With HSE06@PBE, we obtain for Mo2S3Se in P-3m1, trigonal a calculated energy band gap of 1.01 eV. Experiment gives Mo2S3Se (alloy, P63/mmc) an optical gap of 1.79 eV (1 layer, photoluminescence).
With MS2, we obtain for BaO6PbZr2 in Cmcm, orthorhombic a calculated energy band gap of 3.20 eV.
With CHGNet 0.3.0 (machine-learned potential), we obtain for Co3FeMnNi3 in P4mm, tetragonal (uniaxial strain ε = +4.5% along [001]) an E_strained − E_unstrained of 3.326 meV atom⁻¹ and a uniaxial stress (tension positive) of 2.042 GPa.
Calculations on BaP2Pd2 in P4/mmm, tetragonal with PBEsol yield a volume per atom of 20.1 A^3/atom.
Calculations on BrHg in I4/mmm, tetragonal (uniaxial strain ε = -1.6% along [100]) with rev-vdW-DF2 yield a volume per atom of 30.5 A^3/atom. Measurements on unstrained BrHg (I4/mmm) find a volume of 30.00 Å³/atom (diffraction).
Calculations on hcp Ru in P63/mmc (at 7.5 GPa) with AM05 yield an electronic DOS in a window of about ±0.2 eV centered on the Fermi energy of 0.768 states/eV per atom and an average electron speed at the Fermi level of 6.763 10⁵ m/s.
Calculations on Cd3S4Se2Zn3 in P3m1, trigonal ((0001)-plane biaxial strain: -1%) with PET-MAD-S 1.6 (machine-learned potential) yield an E_strained − E_unstrained of 1.532 meV atom⁻¹ and an average in-plane stress (tensile positive) of -1.056 GPa.
With PBE, we obtain for FLaMg2Te3 in P-6m2, hexagonal an average electron effective mass of 0.36 m_0.
Calculations on Mo2Se8TaW in Pmm2, orthorhombic ((010)-plane biaxial strain: -2.4%) with PBE+D3(BJ) yield a volume per atom of 19.3 A^3/atom.
With PET-OMAD-S (machine-learned potential), we obtain for rutile GeO2 in P42/mnm (-1.2% uniaxial strain along [001]) a lowest zone-center optical phonon frequency (negative if imaginary) of 125.9 1/cm.
Calculations on Sr2GaNbO6 in P4/mmm (+3.6% shear strain between [100] and [001]) with PBEsol yield an E_strained − E_unstrained of 4.554 meV atom⁻¹ and a τ_shear of 3.272 GPa.
Calculations on CoMn in R-3m with PBEsol (remark: doubtful) yield a net magnetic moment μ of 0.00 μ_B/atom.
With MACE-MPA-0 (machine-learned potential), we obtain for HfPtSi in Pnma, orthorhombic a ΔHf of -1.11 eV per atom.
With PBE, we obtain for α-NaS (+2.4% biaxial (0001) strain at constant perpendicular cell length) an average electron effective mass of 0.38 m_0.
With PBE, we obtain for Sr2TiMnO6 in P4/mmm (P4/mmm order with 33% unlike pairs) (remark: doubtful: it includes the strain energy of another functional's geometry) a total energy with respect to the Fm-3m-ordered phase of 24.55 meV atom⁻¹.
With r²SCAN, we obtain for NiSb in Fm-3m, cubic an electronic DOS in a window of about ±0.2 eV centered on the Fermi energy of 0.616 states/eV per atom, an average electron speed at the Fermi level of 9.167 10⁵ m/s and a relative energy E_rel (reference: P63/mmc structure) of 299.7 meV atom⁻¹.